First-principles data

formula & space group & theory & remark & magnetic moment [μB per atom] & observed \\
\hline
lacunar spinel GaV₄Se₈ & F-43m, no. 216 & vdW-DF-cx & - & 0.38 & GaV4Se8 (rhombohedral distorted lacunar spinel, R3m): saturation moment per atom = 0.06538 μB (1.8 K, SQUID magnetometry) \\
BaV6O11 & P63/mmc & r2SCAN+rVV10 & - & 0.56 & - \\
Cr₂AlC MAX phase & - & SCAN & in its own antiferromagnetic order & 0.00 & - \\
cubic perovskite BaIrO₃ & - & revTPSS & - & 0.00 & BaIrO3 (9-layer polytype, C2/m): saturation moment per atom = 0.006 μB (5 K, magnetisation) \\
C15 TmPt₂ & - & LDA & 4f moments left out & 0.00 & - \\
hexagonal ZrCl₃ & P6₃/mcm, no. 193 & LDA & - & 0.00 & - \\
orthorhombic CuGeO₃ & - & LDA & in its own antiferromagnetic order & 0.00 & - \\
Ni3P & I-4 & optB88-vdW & - & 0.00 & - \\
thiospinel CuV₂S₄ & - & LAK & - & 0.43 & - \\
Pt & - & BEEF-vdW & - & 0.21 & - \\
tetragonal Na₂MnGe₂Se₆ & I4/mcm, no. 140 & BEEF-vdW & in its own antiferromagnetic order & 0.00 & - \\
rhombohedral VCl₃ & R-3, no. 148 & RPBE & it relaxed far from the starting structure & 0.50 & - \\
monoclinic V₆O₁₃ & C2/m, no. 12 & rev-vdW-DF2 & in its own antiferromagnetic order & 0.00 & - \\
cubic KOs₂O₆ & Fd-3m, no. 227 & RPBE & - & 0.00 & - \\
double perovskite Cs₂NaFeCl₆ & Fm-3m, no. 225 & BLYP & in its own antiferromagnetic order & 0.00 & - \\
Ir & - & BEEF-vdW & - & 0.00 & - \\
orthorhombic Ba₂GdInSe₅ & Cmc2₁, no. 36 & PBE & in its own antiferromagnetic order & 0.00 & - \\
orthorhombic CrB & - & r2SCANh & in its own antiferromagnetic order & 0.00 & - \\
trigonal EuZn₂P₂ & P-3m1, no. 164 & BEEF-vdW & - & 1.40 & saturation moment per atom = 1.36 μB (trigonal CaAl2Si2-type, single crystal, 2 K, SQUID magnetisation isotherm) \\
MoF5 & C2/m & r2SCANh & - & 0.00 & - \\
C15 HfV₂ & - & BEEF-vdW & - & 0.00 & - \\
GdIr2 & Fd-3m & revPBE & - & 2.34 & saturation moment per atom = 2.3 μB (MgCu2 type, 0 K) \\
CdI2-type TiCl₂ & - & HSE06 & in its own antiferromagnetic order & 0.00 & - \\
hexagonal Fe₂P & - & HSEsol & in its own antiferromagnetic order & 0.00 & saturation moment per atom = 0.98 μB (hexagonal) \\